rev-vdW-DF2 run on orthorhombic AuSnSb2 (Cmmm, No. 65), external pressure of 0.5 GPa (remark: without LO-TO splitting) finished: highest optical phonon frequency at Γ = 134 cm⁻¹
LC-ωPBE run on Cu2GaBS4 (I-4) (remark: without LO-TO splitting) finished: highest optical phonon frequency at Γ = 703 cm⁻¹
PET-OMat-S (machine-learned potential) run on tetragonal ZrTaRu (I4mm, No. 107) (remark: without LO-TO splitting) finished: highest optical phonon frequency at Γ = 216 cm⁻¹
r2SCAN run on triclinic Cs2As2TeSSe4 (P1, No. 1) (remark: without LO-TO splitting) finished: highest optical phonon frequency at Γ = 349 cm⁻¹
HSE06 run on orthorhombic ordered PtSe0.5S0.5 (Fmmm, No. 69), uniaxial strain ∥ [100]: -2.25% (remark: without LO-TO splitting) finished: highest optical phonon frequency at Γ = 408 cm⁻¹
r2SCAN run on CsMgSb (P4/nmm) (remark: without LO-TO splitting) finished: highest optical phonon frequency at Γ = 256 cm⁻¹
LDA run on half-Heusler NbIrGe (remark: without LO-TO splitting) finished: highest optical phonon frequency at Γ = 224 cm⁻¹
r2SCAN run on tetragonal AgBiOTe (P4/nmm, No. 129), applied [001]–[110] shear of +2.25% (remark: doubtful: the cell may not be fully relaxed; without LO-TO splitting) finished: highest optical phonon frequency at Γ = 376 cm⁻¹
r2SCAN run on L21 TaCo2Ga, under biaxial strain of -3.6% in the (001) plane (remark: without LO-TO splitting) finished: highest optical phonon frequency at Γ = 258 cm⁻¹
PET-OMat-S (machine-learned potential) run on orthorhombic Nb2WSi6 (C222, No. 21) (remark: without LO-TO splitting) finished: highest optical phonon frequency at Γ = 410 cm⁻¹
HSE06 run on LiAgB2O4 (I-4) (remark: without LO-TO splitting) finished: highest optical phonon frequency at Γ = 970 cm⁻¹
r2SCAN+D3(BJ)-ATM run on rhombohedral RbLi2YCl6 (R-3, No. 148) (remark: without LO-TO splitting) finished: highest optical phonon frequency at Γ = 325 cm⁻¹
r2SCAN run on MnAlSi (I4/mmm) (remark: without LO-TO splitting) finished: highest optical phonon frequency at Γ = 488 cm⁻¹
HSEsol run on ZrAgIn (F-43m) (remark: without LO-TO splitting) finished: highest optical phonon frequency at Γ = 194 cm⁻¹
WC run on tetragonal ordered CaSe0.8Te0.2 (I4/m, No. 87) (remark: without LO-TO splitting) finished: highest optical phonon frequency at Γ = 236 cm⁻¹
PBEsol run on AlSb (F-43m) (remark: without LO-TO splitting) finished: highest optical phonon frequency at Γ = 312 cm⁻¹; vs experiment: highest zone-centre phonon = 319 cm⁻¹ (infrared reststrahlen reflectivity)
SOGGA run on tetragonal VRuNi2 (P4/mmm, No. 123) (remark: without LO-TO splitting) finished: highest optical phonon frequency at Γ = 282 cm⁻¹
r2SCAN run on tetragonal Ag2HgGeTe4 (I-4, No. 82), under biaxial strain of +1.5% in the (001) plane (remark: without LO-TO splitting) finished: highest optical phonon frequency at Γ = 206 cm⁻¹
PET-MAD-S 1.6 (machine-learned potential) run on cubic Sr2AgAs (Fm-3m, No. 225) (remark: without LO-TO splitting) finished: highest optical phonon frequency at Γ = 119 cm⁻¹
r2SCAN run on 3R β-CuCNS (remark: without LO-TO splitting) finished: highest optical phonon frequency at Γ = 2230 cm⁻¹; vs experiment: highest zone-centre phonon = 2173 cm⁻¹ (3-layer polytype, powder, Raman)
SevenNet-0 (machine-learned potential) run on tetragonal BeZnGeSiAs4 (I-4, No. 82) (remark: without LO-TO splitting) finished: highest optical phonon frequency at Γ = 441 cm⁻¹
SevenNet-l3i5 (machine-learned potential) run on La3Zn2Ge (P4/mmm) (remark: without LO-TO splitting) finished: highest optical phonon frequency at Γ = 132 cm⁻¹
rVV10 run on SnSbSe3 (R-3) (remark: without LO-TO splitting) finished: highest optical phonon frequency at Γ = 214 cm⁻¹
PBEsol run on orthorhombic NbCuNi6 (Cmmm, No. 65), under biaxial strain of -3% in the (001) plane (remark: without LO-TO splitting) finished: highest optical phonon frequency at Γ = 311 cm⁻¹
r2SCAN run on KSrRhF6 (P312), +1.5% biaxial strain in the (11-20) plane (remark: without LO-TO splitting) finished: highest optical phonon frequency at Γ = 524 cm⁻¹
PBEsol run on VAu (P4/nmm) (remark: without LO-TO splitting) finished: highest optical phonon frequency at Γ = 217 cm⁻¹
MACE-MPA-0+D3(BJ) (machine-learned potential) run on CsCoO2 (P4/nmm) (remark: not the ground state; without LO-TO splitting) finished: highest optical phonon frequency at Γ = 705 cm⁻¹
PBEsol run on tetragonal Sn2PbSi (I-42d, No. 122), uniaxial strain ∥ [110]: -1% (remark: without LO-TO splitting) finished: highest optical phonon frequency at Γ = 322 cm⁻¹
PBEsol+D3 run on trigonal Te (P3_121, No. 152) (remark: doubtful: it relaxed to a cell whose proportions differ from the given one's by over 8%; without LO-TO splitting) finished: highest optical phonon frequency at Γ = 128 cm⁻¹; vs experiment: highest zone-centre phonon = 141 cm⁻¹ (Raman at room temperature)
r2SCAN run on orthorhombic Fr2Mn2BrCl5 (Amm2, No. 38), uniaxial strain ∥ [100]: +0.8% (remark: not the ground state; without LO-TO splitting) finished: highest optical phonon frequency at Γ = 267 cm⁻¹
PET-MAD-S 1.6 (machine-learned potential) run on RbMgP (P4/nmm) (remark: without LO-TO splitting) finished: highest optical phonon frequency at Γ = 332 cm⁻¹
HSE06 run on orthorhombic CsSnH (Ama2, No. 40) (remark: without LO-TO splitting) finished: highest optical phonon frequency at Γ = 1570 cm⁻¹